Formula, Symmetry, System, Theory, Remark, Result, measured
Ti3Nb3Al10, No. 65, "niobium-site zirconium (next to 12 Al), 1 in 6", DFT-r2SCAN, -, lattice parameter a 7.855 Å; lattice constant b 16.71 Å; lattice parameter c 3.930 Å; mean dopant–neighbour distance over the 12 closest atoms 2.882 Å; ΔV/V (per-atom volumes) 1.110 %, -
chalcopyrite MgSiAs2, I-42d, "Cl substituting for As, 3.12% Cl", HSE06+SOC, -, maximum on-site orbital magnetic moment (absolute value) 0.000 μB, -
TaRhNi4, No. 216, "neutral tantalum-on-nickel antisite, 24-atom cell", BLYP, -, DOS near E_F (about ±0.4 eV) 0.903 states/eV per atom, -
Pb5STe4, C2/m, "(100) surface, 12.9 Å film", DFT-HSE06, -, calculated minimum direct energy gap 1.476 eV, -
MoPt8, No. 139, "(1 0 0) face, 8.3 Å film", DFT-PBEsol, -, calculated energy gap 0.00 eV, -
BeZnTe2, No. 33, "(0 1 0) face, 8.2 Å film", HLE17, -, electron affinity χ 3.75 eV, -
Rb2CaBr4, No. 12, "(1 0 0) face, 12.2 Å film", HISS, -, calculated energy gap 5.73 eV, -
Ta2NbMo8, C2/m, "(001) surface, 6.8 Å film", DFT-HSE06, -, DOS near E_F (about ±0.2 eV) 0.655 states/eV per atom, -
Ta4AlC3 MAX phase, -, "carbon-site fluorine (site 2 of 2), 4.17% F", DFT-PBEsol, -, DOS near E_F (about ±0.4 eV) 0.318 states/eV per atom, -
NbSeI, No. 216, -, DFT-PBEsol, doubtful: the cell's symmetry or starting geometry may have kept it from a lower structure, calculated energy gap 0.00 eV, -
ZrGe2Si3N8, No. 44, "nitrogen-site oxygen (next to 1 Ge and 3 Si), 1 in 16", DFT-HSE06, doubtful: it includes the strain energy of another functional's geometry, substitution energy E_sub -0.68 eV, -
Hf2Ti2CrN4, No. 8, -, PBEsol+DMFT, -, largest long-lived d-shell local moment in the paramagnetic state 1.131 μB; instantaneous d-shell moment (maximum over sites) 2.262 μB; mass enhancement m*/m 1.936, -
hcp titanium, -, "(10-11) face, 19.8 Å film", HISS, -, WF 3.66 eV, Ti (P63/mmc): work function 4.33 eV
Mn6Ge2P, No. 189, "(10-10) face, 21.9 Å film", DFT-PBEsol, -, net magnetization 1.18 μB per atom, -
Mo3N2, No. 166, -, DFT-PBEsol, -, DOS near E_F (about ±0.2 eV) 0.541 states/eV per atom; polycrystalline shear modulus in the Voigt-Reuss-Hill approximation 160.2 GPa; Young's modulus E in the Hill approximation 416.6 GPa; elastic modulus C11 558.8 GPa; elastic modulus C12 246.0 GPa; elastic modulus C13 205.9 GPa, -
HfIrIn, No. 189, "(10-10) face, 15.5 Å film", PET-MAD-S 1.6 (machine-learned potential), -, surface energy γ 2.00 J m⁻², -
Sc2Nb3C4, No. 12, -, DFT-r2SCAN, -, formation enthalpy -0.81 eV atom⁻¹, -
W3Mo3RhPt, No. 115, "neutral platinum-site vacancy, 32-atom cell, from the pure elements", DFT-PBEsol, -, defect formation energy 4.35 eV, -
CdZn3STe3, No. 6, "neutral sulfur-on-tellurium antisite (site 1 of 3), 32-atom cell, from the pure elements", DFT-r2SCAN, -, defect formation energy -0.48 eV, -
TiMo3S7Te, No. 156, -, HSE12, -, largest atomic spin magnetic moment 0.599 μB, -
Sr2Au3Ga, No. 25, "neutral gold-site vacancy (next to 1 Au and 2 Ga), 24-atom cell", rev-vdW-DF2, -, DOS near E_F (about ±0.4 eV) 0.516 states/eV per atom, -
CoTeO3, Pnma, -, r²SCAN+rVV10, not the ground state, calculated energy gap 1.39 eV, -
PbSn2ZnSe2S2, No. 1, -, sX-LDA, doubtful: it includes the strain energy of another functional's geometry, mixing energy relative to PbSn2ZnS4 and PbSn2ZnSe4 in the Cm structure 4.665 meV per atom, -
Ga3Al3P5As, No. 3, "aluminum-site tin (next to 1 As and 3 P), 1 in 6", DFT-HSE06, -, calculated width of the largest electronic gap close to E_F 1.980 eV; calculated electronic gap between occupied and empty levels 0.000 eV, -
Li2TlBiCl6, No. 148, "neutral thallium self-interstitial, 30-atom cell, from the pure elements", r²SCAN+rVV10, doubtful: it includes the strain energy of another functional's geometry, defect formation energy 0.63 eV, -
Ti2MoCu, No. 225, "(1 1 0) face, 4.3 Å film", rev-vdW-DF2, -, DOS near E_F (about ±0.2 eV) 1.434 states/eV per atom, -
Pd3In, No. 59, -, PET-OMat-S (machine-learned potential), -, lowest q = 0 optical phonon frequency ν_opt (minus sign if imaginary) 63.21 cm-1, -
Pt2B, P63/mmc, "Ta substituting for Pt, 1 in 16", DFT-HSE06, -, DOS near E_F (about ±0.4 eV) 0.354 states/eV per atom, -
TiAl8, No. 139, "(0 0 1) face, 5.8 Å film", DFT-r2SCAN, -, avg. NN distance r_NN 2.782 Å; slab thickness between the outermost nuclei 3.971 Å; minimum atomic pair distance r_min 2.733 Å, -
AgInSn2, No. 123, "silver-site lead, 1 in 9", DFT-r2SCAN, -, mean dopant–neighbour distance over the 12 closest atoms 3.328 Å, -
Ta2NbWC2, No. 156, "(11-20) face, 6.2 Å film", r²SCAN+SOC, -, calculated energy gap 0.00 eV, -
SrAgCuGe2, No. 119, -, DFT-r2SCAN, -, formation enthalpy -0.35 eV atom⁻¹, -